Simulation summary

We ran WC on HgZn3Se2Te2 [Pmm2, #25] (remark: doubtful: the gap is so narrow that the bands may be inverted) and found that its harmonic mean of the directional hole effective masses is 0.084 mₑ.

We ran PBEsol on Ti3Al5 [Pmmm] (+2% uniaxial strain along [100]) and found that its cell parameter a is 3.965 angstrom, its lattice parameter b is 3.981 angstrom, its lattice parameter c is 8.017 angstrom, its D_calc is 3.654 g/cc, its average nearest-neighbour interatomic distance is 2.757 angstrom and its minimum first-shell distance around Al is 2.739 angstrom.

We ran r²SCAN on gamma-Ge3N4 [Fd-3m, #227] (remark: doubtful: it includes the strain energy of another functional's geometry) and found that its energy difference ΔE with respect to the P63/m phase is 78.01 meV per atom.

We ran PBE on calcium hafnium cadmium antimonide (CaHfCd4Sb4) [P2/m, #10] (remark: doubtful) and found that its electronic DOS in a window of about ±0.2 eV centered on the Fermi energy is 0.322 states/eV per atom.

We ran BLYP on rubidium lanthanum titanium oxide (RbLaTiO4) [I4mm, #107] and found that its cell volume per atom is 17.7 Å³/atom.

We ran PBE+D3(BJ) on orthorhombic SiS2 and found that its formation energy is -0.74 eV atom⁻¹. In experiments on it, the formation enthalpy is -0.8658 eV/atom (298 K).

We ran PBE on Ag2IBr [P4/mmm, #123] and found that its cell volume per atom is 27.1 Å³/atom.

We ran PBEsol on CdFeOS [R3m, #160] and found that its magnetic moment per atom is 0.93 μB per atom.

When YCl3 [R-3] (at 1 GPa) is calculated with r2SCAN+D3(BJ), the harmonic mean of the directional hole effective masses is 1.204 mₑ.

We ran PW91 on a sheet of ReMoS4 and found that its electronic DOS in a window of about ±0.2 eV centered on the Fermi energy is 0.560 states/eV per atom.

When Sr4NiV2O10 [I4/mmm] is calculated with r²SCAN, the magnetic moment per atom is 0.11 μB per atom.

We ran LDA on SiO2 [P6222] (remark: doubtful: it includes the strain energy of another functional's geometry) and found that its energy difference ΔE with respect to the Cm phase is -11.13 meV per atom.

When gallium selenide (GaSe) [C2/m, #12] is calculated with PBEsol+D3(BJ), the me* is 0.27 mₑ. Experimentally, GaSe (phase not stated) has an electron mass of 1.6 m_e (along c).

We ran PBE on potassium yttrium fluoride (KYF4) [R-3m, #166] and found that its cell volume per atom is 16.5 Å³/atom. Measurements on KYF4 (P32) find a volume of 16.39 Å³/atom (293 K, diffraction).

We ran MACE-MPA-0 (machine-learned potential) on BePr3PSe4 [P-43m, #215] and found that its cell volume per atom is 28.0 Å³/atom.

We ran PBE0 on Bi2AuCuS4 [Pm] (+1.5% biaxial strain in the (001) plane) (remark: doubtful: the step to a band edge, which was taken from another method's bands, may not hold here) and found that its theoretical min. direct gap is 1.488 eV.